Simulation summary

At the LDA+U level, cubic Sr2TiSnO6 (space group Fm-3m, no. 225) shows a calculated electronic band gap of 2.86 eV.

According to HSE06 hybrid DFT, trigonal Cd3Mg3S4Se2 (space group P3m1, no. 156) has a calculated electronic band gap of 2.70 eV.

According to HSE06@PBE, the (11-20) facet of trigonal CdHgZn2S4 (space group P3m1, no. 156) (film thickness 9.8 Å) has a calculated electronic band gap of 2.56 eV.

According to GGA-PBEsol, monoclinic YAlSc4In2N8 (space group C2/m, no. 12) has a calculated electronic band gap of 1.07 eV.

According to GLLB-SC, the (1 0 0) facet of orthorhombic SnSi3 (space group Pmn21, no. 31) (H-terminated 6.0 Å slab) has a calculated electronic band gap of 2.23 eV.

At the HSE06 hybrid DFT level, an ultrathin sheet of TlI shows a calculated electronic band gap of 3.48 eV.

At the HSE06 hybrid DFT level, rhombohedral Al2CS (space group R3m, no. 160) shows a calculated electronic band gap of 1.68 eV.

At the BLYP level, monoclinic KO3Cl shows a calculated electronic band gap of 5.57 eV. Measurements on it find a band gap of 8.0 eV (reflection and photoemission yield spectra).

At the r2SCANh+D4 level, alpha-CdSO4 shows a calculated electronic band gap of 5.03 eV.

At the HSE06 hybrid DFT level, the (11-20) facet of trigonal Al2NP (space group P3m1, no. 156) (film thickness 3.5 Å) shows a calculated electronic band gap of 3.65 eV.

According to PW91, the (0 0 1) facet of rock-salt MgS (film thickness 13.1 Å) has a calculated electronic band gap of 2.75 eV.

According to SCAN, RuCoNi2PtAl5 (space group Amm2) has a calculated electronic band gap of 0.00 eV.

At the GGA-PBEsol level, the (100) surface of Hf6CN5 (space group C2/m) (20.3 Å film) shows a calculated electronic band gap of 0.00 eV.

At the PBE0@PBE level, an ultrathin sheet of orthorhombic InBr (space group Cmcm, no. 63) (2 layers thick) shows a calculated electronic band gap of 2.56 eV. When InBr (Cmcm) is measured, the band gap is 2.13 eV (an indirect exciton gap, at 2 K, by wavelength-modulated absorption, on a single crystal).

According to HSE06@PBE, an ultrathin sheet of rhombohedral Bi2Te3 (space group R-3m, no. 166) (2 layers thick) has a calculated electronic band gap of 0.84 eV. As measured, Bi2Te3 (rhombohedral tetradymite, R-3m) has a band gap of 0.14 eV (film, 10 layers, 300 K, ARPES).

At the HSE06@PBE level, the (10-10) facet of wurtzite AlN (film thickness 10.8 Å) shows a calculated electronic band gap of 3.86 eV. In experiments on bulk AlN (2H, P63mc), the band gap is 6.2 eV (direct).

At the r2SCAN meta-GGA level, the (1 1 0) facet of cubic AuLiGa (space group F-43m, no. 216) (film thickness 10.6 Å) shows a calculated electronic band gap of 0.00 eV.

According to r2SCAN meta-GGA, the (110) surface of CaMgGe (space group F-43m) (14.4 Å film) has a calculated electronic band gap of 0.92 eV.

According to HSE06 hybrid DFT, a (11-20) film of CsRbI2 (about 11 Å thick ({110} on the underlying cubic axes)) has a calculated electronic band gap of 4.36 eV.

At the GGA-PBE level, monoclinic ZrPtS2Te2 (space group Pm, no. 6) shows a calculated electronic band gap of 0.00 eV.

At the RPBE level, the (1 1 1) facet of cubic Ni3In (space group Pm-3m, no. 221) (film thickness 4.3 Å) shows a calculated electronic band gap of 0.00 eV. Measurements on bulk Ni3In (P63/mmc) find a band gap of 0 eV (a metal, no gap).

According to HSE06@PBE, an ultrathin sheet of orthorhombic SnGeSeTe (space group Pmc21, no. 26) (3 layers thick) has a calculated electronic band gap of 1.07 eV.

At the r2SCAN meta-GGA level, zinc-blende GaP shows a calculated electronic band gap of 1.85 eV. When it is measured, the band gap is 2.26 eV (cubic, 300 K).

According to r2SCAN meta-GGA, tetragonal Nb5CN4 (space group I4/m, no. 87) has a calculated electronic band gap of 0.00 eV.